First-principles data

formula; symmetry; case; measured; theory; remark; result
PtCuAl; Imm2; -; -; PET-OMAD-S (machine-learned potential); -; V/N 13 A^3/atom
w-AlN; -; pressure: 3 GPa; -; mBJ; -; hole effective mass (harmonic mean over directions) 0.758 m0
B3 BeTe; -; uniaxial [111] strain of -2%; "unstrained BeTe (sphalerite, F-43m): a = 5.61 Å; unstrained BeTe (zincblende, F-43m): density 5.09 g/cm³ (calculated (X-ray) density)"; DFT-PBEsol; -; "unit-cell parameter a 5.584 Å; volumetric mass density 5.213 g/cc; average nearest-neighbor distance ⟨d_NN⟩ 2.401 Å; distance from tellurium to the closest atom in its first coordination shell 2.401 Å; d_max from Te to its first coordination shell 2.424 Å; average transverse strain 0.369 %"
AgCu2Sb; No. 187; -; -; LDA (VWN); -; "density of states within about 0.2 eV of the Fermi energy 0.461 states/eV per atom; Fermi-surface average of v_F 8.518 10⁵ m/s"
wurtzite ZnSe; P63mc; -; volume 22.39 Å³/atom (diffraction); DFT (LDA); -; V/N 22 A^3/atom
Zr2Mo2CN; No. 119; -; -; DFT-r2SCAN; -; "density of states within about 0.2 eV of the Fermi energy 0.760 states/eV per atom; G_VRH 73.02 GPa; VRH-averaged elastic modulus E 192.5 GPa; single-crystal elastic constant C11 332.6 GPa; single-crystal elastic constant C12 127.9 GPa; single-crystal elastic constant C13 135.6 GPa"
zinc-blende GaAs; No. 216; uniaxial [110] strain of -1.5%; unstrained GaAs (F-43m): band gap 1.43 eV (bulk); DFT-PBEsol; -; theoretical smallest direct gap 0.380 eV
InBPSb; No. 160; +1.5% (0001) biaxial strain; -; LDA+SOC; doubtful; average electron effective mass 0.22 m0
wurtzite InN; P63mc; +3% biaxial strain in the (0001) plane; -; GFN1-xTB (tight binding); -; "energy relative to the unstrained structure 12.46 meV/atom; direction-averaged in-plane stress σ_ip (positive for tension) 3.700 GPa"
NaSbF6; No. 225; uniaxial [111] strain of +1.5%; -; DFT-PBEsol; doubtful; hole effective mass (harmonic mean over directions) 5.207 m0
ScGaAlN3; No. 156; -; -; PW91; -; enthalpy of formation -1.0 eV atom⁻¹
Nb; No. 229; pressure: 10 GPa; Nb (Im-3m) at ambient pressure: volume 18.07 Å³/atom (diffraction); DFT-PBEsol; -; V/N 17 A^3/atom
cubic Laves phase LaAl2; No. 227; -; band gap 0 eV (a metal, no gap); DFT-r2SCAN; -; theoretical bandgap energy 0.0 eV
ordered Si0.5Ge0.25Sn0.25; No. 115; biaxially strained by +2% in the (001) plane, cell otherwise fixed; -; DFT-PBEsol; -; "energy relative to the unstrained structure 9.086 meV/atom; direction-averaged in-plane stress σ_ip (positive for tension) 2.909 GPa"
c-BP; -; -; BP (F-43m): smallest direct gap 4.25 eV (film, photo- and electroreflectance); WC; -; theoretical smallest direct gap 3.368 eV
MgCdTe2; P-4m2; -; -; HSE06@PBE; -; theoretical bandgap energy 2.3 eV